DFT results

[PBEsol] PbSnHfTiO6 (F-43m), at 9 GPa: lattice constant a = 7.909 Å, density = 8.705 g/cm³, mean distance to the nearest neighbour = 2.107 Å, shortest distance from Ti to its first shell of neighbours = 1.920 Å, longest distance from Ti to its first shell of neighbours = 1.920 Å, change in volume = -4.298 %
[PET-OMat-S (machine-learned potential)] Pd2GeSi (Pm): shear modulus (Hill average) = 40.60 GPa, Young's modulus (Hill average) = 110.2 GPa
[SevenNet-l3i5 (machine-learned potential)] Hf3NbO8 (Pmm2, orthorhombic): formation energy = -3.17 eV per atom
[GFN1-xTB (tight binding)] TiO2 (P3_221, trigonal): mean electron effective mass = 2.01 electron masses [lab value: TiO2 (anatase, I41/amd): electron mass = 1 m_e (single crystal)]
[PBE] Mn2PF (R-3m, rhombohedral): volume = 14.9 Å³ per atom
[r²SCAN] SrPd2As2 (I4/mmm, tetragonal): volume = 19.9 Å³ per atom
[PET-MAD-S 1.6 (machine-learned potential)] wurtzite BP (P6_3mc, hexagonal): volume = 11.7 Å³ per atom [lab value: BP (F-43m): volume = 11.77 Å³/atom (diffraction)]
[PBEsol] In2GaScN4 (Pm): calculated smallest direct gap = 0.967 eV